Simulation summary

Crystal  Space group  Case  Functional  Remark  Result  experiment
NaInW2O8  P2/c  P2/c order with 100% unlike pairs  LDA  -  density ρ 7.441 g/cm³; average nearest-neighbor distance 1.894 Å; lattice parameter along the a axis 5.014 Å; b-axis lattice constant 5.813 Å; lattice parameter c 10.84 Å; lattice parameter β (conventional cell) 116.4 deg  NaInW2O8 (P2/c): density = 7.01 g/cm³ (single crystal), a = 10.08, b = 5.81, c = 5.03 Å (X-ray diffraction, on the paper's own axes)
ordered NbGe0.5Sn0.5  P3m1  -  PBE  -  calculated band gap 0.00 eV  -
wurtzite beryllium selenide  -  biaxial ε∥ = -1.5%, (0001) plane  r2SCAN  -  total energy per atom referenced to zero strain 5.341 meV per atom; average in-plane stress (σxx + σyy)/2 (tensile > 0) -3.165 GPa  -
MgCdGeSiO6  R3  +3% biaxial strain in the (0001) plane  PET-MAD-S 1.6 (machine-learned potential)  -  total energy per atom referenced to zero strain 25.80 meV per atom; average in-plane stress (σxx + σyy)/2 (tensile > 0) 13.25 GPa  -
Ag2TiZn  Fm-3m  -  PBE  -  DOS within ~0.2 eV of EF 0.512 states/eV per atom; average electron speed at the Fermi level 4.040 10⁵ m/s  -
O2PbZn  P4mm  -  rev-vdW-DF2  -  cell volume per atom 16.4 A^3/atom  -
TiW  Cmmm  biaxial ε∥ = -2%, (001) plane  revPBE  without LO-TO splitting  top zone-centre optical mode 238 1/cm  -
HNaO5Zr2  Cm  -  PBE  -  lattice parameter along the a axis 18.08 Å; b-axis lattice constant 3.845 Å; lattice parameter c 3.433 Å; density ρ 4.010 g/cm³; average nearest-neighbor distance 1.828 Å; lattice parameter β (conventional cell) 96.40 deg  -
Ge2SbGaTe5  P3m1  +0.75% biaxial strain in the (0001) plane  rev-vdW-DF2  -  cell volume per atom 28.6 A^3/atom  -
Al2InN4Y  Cmmm  -  PBE  -  CBM effective mass 0.15 mₑ  -
Cd3Hg2S2Te3  Cm  biaxial ε∥ = -3%, (001) plane  PBE+D3(BJ)  -  cell volume per atom 30.5 A^3/atom  -
CaGe4LaPd4  C2/m  -  PBEsol  -  lattice parameter along the a axis 10.93 Å; b-axis lattice constant 4.336 Å; lattice parameter c 8.647 Å; density ρ 7.909 g/cm³; average nearest-neighbor distance 2.620 Å; lattice parameter β (conventional cell) 113.5 deg  -
zinc aluminate spinel  -  biaxial ε∥ = +1.2%, (001) plane  r2SCAN  -  calculated band gap 4.68 eV  -
manganese telluride  P6_3/mmc  biaxial ε∥ = +1%, (11-20) plane  PBEsol  -  calculated band gap 0.00 eV  MnTe (P63/mmc): band gap = 1.3 eV (roughly, an indirect gap, at liquid-helium temperature, on a bulk sample)
AgF6Li2  P-42_1m  -  PBEsol  -  cell volume per atom 11.9 A^3/atom  -
CoMnNi2  Pmmm  -0.5% [100] uniaxial strain  PBEsol  -  lattice parameter along the a axis 2.449 Å; b-axis lattice constant 3.515 Å; lattice parameter c 4.939 Å; density ρ 9.031 g/cm³; average nearest-neighbor distance 2.434 Å; shortest center-to-vertex distance in the Co coordination polyhedron 2.449 Å  -
InO2Rb3  R-3c  -  PBE  -  heat of formation -0.79 eV per atom  -
GaLaZn  P-6m2  -  PBEsol  -  density ρ 6.803 g/cm³; average nearest-neighbor distance 2.799 Å; lattice parameter along the a axis 4.481 Å; lattice parameter c 3.847 Å; average distance from the Zn site to its 3 nearest neighbors 2.587 Å  -
calcium sulfide  F-43m  -  HSE06  -  calculated band gap 4.63 eV  CaS (Fm-3m): band gap = 4.43 eV
O5SnW  Pm  +3.6% [001] uniaxial strain  LDA  -  calculated band gap 0.15 eV  -
HfO8Si2Ti  I-4  -  PBEsol  -  heat of formation -3.06 eV per atom  -
AgAsNF  R3m  -  PBE+D3(BJ)  -  hole effective mass (harmonic mean over directions) 0.923 mₑ  -
PtAu7  Fm-3m  -  PET-OMat-S (machine-learned potential)  -  cell volume per atom 17.6 A^3/atom  -
Sn3PbGe4Si4  Cm  -1% uniaxial strain along [010]  r2SCAN  -  maximum first-shell Ge–neighbour separation r_max 2.662 Å; mean transverse normal strain 0.211 %  -
ruthenium aluminide  P2_13  -  LDA  -  Poisson's ratio from the Hill-averaged bulk and shear moduli 0.321; speed of sound (longitudinal, polycrystalline) 6.484 km s⁻¹; polycrystalline shear wave velocity 3.330 km s⁻¹; ΘD (elastic) 466.6 K  RuAl (Pm-3m): Poisson's ratio = 0.28 (polycrystal, experimental column of Table 8)
CoCd3O4  Pm  -  PBEsol  -  maximum atom-resolved spin moment 2.306 μ_B  -
rhombohedral aluminum carbide  -  biaxial ε∥ = +1.5%, (0001) plane  PBE  without LO-TO splitting  top zone-centre optical mode 848 1/cm  Al4C3 (R-3m): highest zone-centre phonon = 864 cm⁻¹ (the highest of six Raman-active modes, at room temperature, by Raman spectroscopy, on a powder)
C4Si3Ta  P3m1  +3% [11-20] uniaxial strain, lateral dimensions fixed  r2SCAN  -  average nearest-neighbor distance 1.935 Å; shortest center-to-vertex distance in the Si coordination polyhedron 1.898 Å; maximum first-shell Si–neighbour separation r_max 1.946 Å  -
Mg6S3SeTe2  P3m1  -  PET-OMat-S (machine-learned potential)  -  heat of formation -1.17 eV per atom  -
CoLi6MnN4  I222  -  PET-OMat-S (machine-learned potential)  -  Hill shear modulus 61.90 GPa; modulus of elasticity (Hill average) 151.5 GPa; Poisson's ratio from the Hill-averaged bulk and shear moduli 0.224; speed of sound (longitudinal, polycrystalline) 7.325 km s⁻¹; polycrystalline shear wave velocity 4.370 km s⁻¹; ΘD (elastic) 691.5 K  -
silver indium tungstate  P2/c  under biaxial strain of -2.4% in the (001) plane, other dimensions fixed  PBE0@PBE  -  calculated Eg (direct) 4.499 eV  AgInW2O8 (P2/c): band gap = 3.12 eV (nanostructure, UV-vis diffuse reflectance)
Fe3Mn3Sn2  P-6m2  -  SevenNet-l3i5 (machine-learned potential)  -  heat of formation 0.04 eV per atom  -